DFT results

## KSiBO4 (P31c)
DD-r2SCANH results
calculated band gap: 9.62 eV

## Fe2AsF3 (P-1)
r2SCAN+U results
calculated band gap: 0.62 eV

## Ta4TiC5 (C2/m)
r2SCAN+rVV10 results
calculated band gap: 0.00 eV

## LuHfSbO6 (P2)
an optimally tuned hybrid with spin-orbit coupling results
calculated band gap: 5.69 eV

## Ba3Co(CN)3 (P63/m)
HSE06 hybrid DFT results
calculated band gap: 1.18 eV

## KLi2NbO4 (I-42m)
r2SCANh results
calculated band gap: 6.40 eV

## InLa2Se4Cl (Pmc2_1)
HSE06 hybrid DFT results
calculated band gap: 1.51 eV

## Ra2TiPoO6 (Fm-3m)
r2SCANh results
calculated band gap: 3.23 eV

## LiSc2TaC2 (P63/mmc)
r2SCAN meta-GGA results
calculated band gap: 0.00 eV

## WMg2Te2Cl4 (R3m)
HSE06 hybrid DFT results
calculated band gap: 1.35 eV

## La2GeI2 (R-3m)
DD-RSH-CAM with spin-orbit coupling results
calculated band gap: 0.67 eV

## I6BrCl (P-1)
r2SCAN+D4 results
calculated band gap: 1.12 eV

## URbO3 (Pm-3m)
r2SCAN+U results
calculated band gap: 2.42 eV

## SnPt2Y (P6_3/mmc)
r2SCAN+rVV10 results
calculated band gap: 0.00 eV

## Cs2TlBiCl6 (Fm-3m)
HSE06 hybrid DFT results
calculated band gap: 2.48 eV

## TaLaF8 (Cccm)
HSE06 hybrid DFT results
calculated band gap: 7.26 eV

## Bi2PbO4Br2 (Cmce)
r2SCAN+rVV10 results
calculated band gap: 0.00 eV

## TlNi2Y4Ge4 (C2/m)
r2SCAN meta-GGA results
calculated band gap: 0.00 eV

## BiLi2Na (Fm-3m)
r2SCAN+rVV10 results
calculated band gap: 0.84 eV

## ZrCuKS3 (Cmcm)
HSE06 hybrid DFT results
calculated band gap: 1.49 eV
lab value: band gap 1.4 eV (powder, diffuse reflectance)

## TiBaAg2Se4 (I222)
DFT (PBE) results
calculated band gap: 0.24 eV

## K4ZnP2 (R-3m)
HSE06 hybrid DFT results
calculated band gap: 1.69 eV

## cesium hexafluorovanadate(V) (R-3)
r2SCAN+U results
calculated band gap: 3.76 eV

## K2IF2 (I4/mmm)
HSE06 hybrid DFT results
calculated band gap: 1.78 eV